First-principles data

compound & symmetry & case & functional & computed band gap [eV] & lab value \\
\hline
TiSi$_{2}$N$_{4}$ & I$\bar{4}$2d, no. 122 & - & GFN1-xTB (tight binding) & 1.08 & - \\
Mg$_{4}$PbP$_{2}$Sb$_{2}$ & P4/mmm, no. 123 & at the lattice parameters of Mg$_{4}$PbP$_{2}$As$_{2}$ & GGA-PBEsol & 0.00 & - \\
ScGaN$_{2}$ & P3m1, no. 156 & - & PBE0 & 4.10 & - \\
Zn$_{6}$S$_{4}$SeTe & P3m1, no. 156 & - & GGA-PBEsol & 0.17 & - \\
HgBrI & P$\bar{4}$m2, no. 115 & at the lattice parameters of HgClI & RPBE+D3 & 0.90 & unstrained HgBrI (alloy, Cmc21): band gap 2.7 eV (approximate absorption edge from UV-vis diffuse reflectance) \\
GeSi$_{4}$C$_{5}$ & P3m1, no. 156 & at the lattice parameters of SnSi$_{4}$C$_{5}$ & GGA-PBEsol & 1.51 & - \\
ScTaCl8 & P2 & +2.25% shear strain between [010] and [100] & GLLB-SC & 3.82 & - \\
1T-NbSe$_{2}$ & - & - & LDA & 0.00 & NbSe2 (trigonal prismatic polymorph): band gap 0 eV (a metal, no gap) \\
TaNbS$_{5}$ & I4mm, no. 107 & under 3 GPa & r²SCAN & 0.00 & - \\
LiInO$_{2}$ & R$\bar{3}$m, no. 166 & - & GW (G0W0@PBE) & 3.88 & LiInO2 (I41/amd): optical gap 4.0 eV (from a Tauc plot, at an unstated temperature, by diffuse reflectance, on a powder) \\
delafossite LaCuO$_{2}$ & - & - & revPBE+D3(BJ)+U & 3.33 & - \\
MgSiSb$_{2}$ & P3m1, no. 156 & - & r²SCAN & 0.00 & - \\